Computed values

Task: estimate the r2SCAN+rVV10 result for Ag2MnF5 [C2/c].
Answer: maximum spin magnetic moment on a single atom 3.422 μ_B

Task: estimate the HISS result for Fe5Co3(100) [I4/mmm] (5.9 Å slab).
Answer: maximum spin magnetic moment on a single atom 3.271 μ_B

Task: estimate the DFT-PBEsol result for CrNiF6 [R-3].
Answer: maximum spin magnetic moment on a single atom 1.770 μ_B

Task: estimate the DFT-PBEsol result for LiFeSn2O6(001) [C2/c] (11.0 Å slab) (remark: not the ground state; doubtful: the result may have an error that comes from the set-up or the analysis).
Answer: maximum spin magnetic moment on a single atom 3.809 μ_B

Q: What does DFT (LDA) give for Zn2Cr3GaSe8 [R-3m] (remark: not the ground state)?
A: The maximum spin magnetic moment on a single atom is 2.735 μ_B.

Task: estimate the rev-vdW-DF2 result for Mg2VBr6 [C2/m].
Answer: maximum spin magnetic moment on a single atom 2.616 μ_B

Task: estimate the TM result for CsVAs2S7 [C2].
Answer: maximum spin magnetic moment on a single atom 1.726 μ_B

Q: What does LDA+U give for LiFeC2O6 [R-3] (remark: not the ground state)?
A: The maximum spin magnetic moment on a single atom is 4.245 μ_B.

Task: estimate the DFT-r2SCAN result for a neutral Ti interstitial in Lu2TiO5 [P21/m] (32-atom cell).
Answer: maximum spin magnetic moment on a single atom 0.386 μ_B

Task: estimate the HSEsol result for MnHgTe2(11-20) [R-3m] (3.8 Å slab).
Answer: maximum spin magnetic moment on a single atom 4.585 μ_B

Task: estimate the rVV10 result for MgMoF6 [C2/m].
Answer: maximum spin magnetic moment on a single atom 1.253 μ_B

Task: estimate the DFT-r2SCAN result for K2NaUCl6 [Fm-3m].
Answer: maximum spin magnetic moment on a single atom 2.906 μ_B

Q: What does mBEEF give for HoH2O2Cl [P2_1/m]?
A: The maximum spin magnetic moment on a single atom is 3.851 μ_B.

Task: estimate the DFT-PBEsol result for TlCr5Se8 [P-1].
Answer: maximum spin magnetic moment on a single atom 2.900 μ_B

Q: What does DFT-HSE06 give for LiOsF6(10-10) [R-3] (4.6 Å slab)?
A: The maximum spin magnetic moment on a single atom is 1.688 μ_B.

In experiments on Sr2ScRuO6 (P21/c), the ordered moment is 1.97 μB (for Ru, 3 K, neutron powder diffraction).
Task: estimate the r2SCAN+D3(BJ) result for Sr2ScRuO6 [C2/m] (remark: not the ground state).
Answer: maximum spin magnetic moment on a single atom 1.760 μ_B

Task: estimate the DFT-HSE06 result for Li2Mn3Te4 [Cm].
Answer: maximum spin magnetic moment on a single atom 4.475 μ_B

Task: estimate the DFT-HSE06 result for NaMoF6 [Fm-3m].
Answer: maximum spin magnetic moment on a single atom 0.876 μ_B

Task: estimate the DFT-HSE06 result for a two-dimensional structure of MnS2 [P-3m1] (3 layers thick).
Answer: maximum spin magnetic moment on a single atom 3.440 μ_B

Q: What does r2SCAN+rVV10 give for V6WO12(11-20) [R-3] (8.9 Å slab)?
A: The maximum spin magnetic moment on a single atom is 1.714 μ_B.

Task: estimate the DFT-r2SCAN result for Ti2Co3Al2(11-20) [R3m] (6.9 Å slab) (remark: doubtful).
Answer: maximum spin magnetic moment on a single atom 1.708 μ_B

Q: What does DFT (LDA) give for CuS2C2O6F6 [P-1]?
A: The maximum spin magnetic moment on a single atom is 0.000 μ_B.

Task: estimate the DFT-r2SCAN result for a (0001) thin film of V3Ru2Fe2 (thickness t ≈ 12 Å (ordered-cell indices), Cu substitution at the outermost Fe sites) (remark: doubtful).
Answer: maximum spin magnetic moment on a single atom 2.566 μ_B

In experiments on GeCu2O4 (I41/amd), the ordered moment is 0.89 μB (for Cu, 2 K, neutron powder diffraction).
Task: estimate the DFT-r2SCAN result for GeCu2O4 [C2/c].
Answer: maximum spin magnetic moment on a single atom 0.687 μ_B

Q: What does DFT-HSE06 give for a neutral Cl interstitial in K2NaMnCl6 [I4/m] (30-atom cell)?
A: The maximum spin magnetic moment on a single atom is 3.895 μ_B.

Task: estimate the r2SCAN+D3(BJ)-ATM result for a neutral vacancy on the Cs sublattice (9-fold site) in Cs3IrF6 [C2/m] (30-atom supercell) (remark: doubtful: differences from other cells or methods may come from unequal k-meshes, smearings or other settings).
Answer: maximum spin magnetic moment on a single atom 0.309 μ_B

Q: What does DFT-r2SCAN give for Fr2MnCl4 [I4/mmm]?
A: The maximum spin magnetic moment on a single atom is 4.536 μ_B.

Task: estimate the SCAN result for MgFePO5 [P1].
Answer: maximum spin magnetic moment on a single atom 4.045 μ_B

Task: estimate the mBJ result for Ru substituting for Ga in delafossite CuGaO2 [R-3m] (25% Ru substitution) (remark: doubtful: the run may have ended in a false, metastable or unconverged electronic or spin state).
Answer: maximum spin magnetic moment on a single atom 0.569 μ_B

Task: estimate the DFT-HSE06 result for Cs2RuF2I2Br2 [Fmmm].
Answer: maximum spin magnetic moment on a single atom 1.725 μ_B

Q: What does DFT-r2SCAN give for a neutral vacancy on the As sublattice (site 3 of 3) in In2Al5P4As3 [R3m] (42-atom supercell)?
A: The maximum spin magnetic moment on a single atom is 0.119 μ_B.

Experiment gives CuWO4 (triclinic cuproscheelite, P-1) an ordered moment of 0.67 μB (for Cu).
Q: What does DFT-r2SCAN give for monoclinic wolframite-type CuWO4 [P2/c] (remark: not the ground state)?
A: The maximum spin magnetic moment on a single atom is 0.707 μ_B.